GGA-PBE predicts that GaAlAs2 (Cm) (R3m order) has an atomic volume of 23.6 A^3/atom.
PET-OMAD-S (machine-learned potential) gives Y₄Pd₄InBi (P4/m) (remark: without LO-TO splitting) a highest phonon wavenumber at q = 0 (without LO–TO splitting) of 177 cm⁻¹.
PET-MAD-S 1.6 (machine-learned potential) gives Ca₃Zr₃In₂N₂ (P-4m2) (remark: without LO-TO splitting) a highest phonon wavenumber at q = 0 (without LO–TO splitting) of 514 cm⁻¹.
optB88-vdW gives ordered Hf₀.₂Ti₀.₈Se₂ (P-3m1) an atomic volume of 23.0 A^3/atom.
GGA-PBEsol gives In2GaAlO6 (R3) (+4.5% shear strain between [11-20] and [1-100]) an energy relative to the unstrained structure of 6.231 meV atom⁻¹ and a shear stress τ of 4.075 GPa.
GGA-PBE predicts that ferroelectric LiTaO₃ (R3c) (initial structure: R3c) has a total energy with respect to the C2/c structure of -44.53 meV atom⁻¹.
PBE+SOC gives a 2D slab of Sb₂Se₃ a VBM depth below vacuum of 5.48 eV.
PET-OMat-S (machine-learned potential) gives NaLi₂CuZrSe₄ (P-42m) a single-crystal elastic constant C44 of 6.12 GPa.
LDA gives Mn3Cd3O8 (C2/m) a total magnetic moment per atom of 0.76 μ_B/atom.
GGA-PBEsol gives SnPb4SSe4 (C2/m) a ρ_calc of 7.847 g/cm³, a mean nearest-neighbour (NN) spacing of 2.972 Å, a length of lattice vector a of 14.15 Å, a lattice constant b of 4.262 Å, a cell length c of 10.45 Å and a β (conventional cell) of 119.5 deg.
GGA-PBE predicts that rock salt TiN (Fm-3m) has an atomic volume of 9.6 A^3/atom. In the lab, it shows a volume of 9.49 Å³/atom (diffraction).
PET-OMat-S (machine-learned potential) predicts that MoAl₂B₂ (Imm2) has a formation energy per atom of 0.04 eV atom⁻¹.
SevenNet-l3i5 (machine-learned potential) predicts that Mg₂ZrSnO₆ (P4/mmm) has a K0 of 159 GPa.
GGA-PBEsol gives CuAu-type In₀.₅Ga₀.₅P a formation energy per atom of -0.28 eV atom⁻¹.
MACE-MPA-0 (machine-learned potential) predicts that Na₂La₂Si₃O₁₀ (I4/mmm) has an atomic volume of 11.2 A^3/atom.
PET-OMAD-S (machine-learned potential) gives Ga₂AlAs₃ (P3m1) a formation energy per atom of -0.35 eV atom⁻¹.
SCAN predicts that TiCoAgAl (P4mm) has a DOS near EF (about ±0.2 eV) of 0.821 states/eV per atom.
MACE-MPA-0 (machine-learned potential) predicts that ordered Sn₀.₇₅Si₀.₂₅O₂ (Immm) (+1.5% (001) biaxial strain) has an atomic volume of 11.6 A^3/atom.
LDA (VWN) gives RbMg₂AsSe (I-4m2) (-0.5% (001) biaxial strain) a calculated direct gap Eg,dir of 0.647 eV.
LDA gives ordered AlIn₀.₅Ga₀.₅O₃ (P-3m1) a calculated direct gap Eg,dir of 2.527 eV.
GGA-PBE gives cubic perovskite PbSnO₃ (under 3 GPa) an atomic volume of 13.7 A^3/atom. In the lab, PbSnO3 (Fd-3m) at ambient pressure shows a volume of 15.39 Å³/atom (diffraction).
rVV10 predicts that ordered W₀.₅Mo₀.₅STe (P3m1) has an atomic volume of 22.1 A^3/atom.
EAM (force field) predicts that Co₂Ni₃Cu₃ (P4mm) (-1% (110) biaxial strain) has an energy relative to the unstrained structure of 1.231 meV atom⁻¹ and a mean in-plane stress σ∥ (positive = tensile) of -1.792 GPa.
HSE06@PBE gives LiPS₃ (C2/m) (uniaxial strain ∥ [010]: +2%) a calculated direct gap Eg,dir of 3.208 eV.